Computed values

[DFT-PBEsol] ZrSnSi₂O₈ (space group No. 71), -4.5% biaxial strain in the (001) plane: mean electron effective mass = 0.98 m_e
[B3LYP] Ba₂ZrTiO₆ (space group No. 99): computed band gap = 4.32 eV; vs experimental value: Ba2ZrTiO6 (alloy, Pm-3m): band gap 3.3 eV (diffuse reflectance)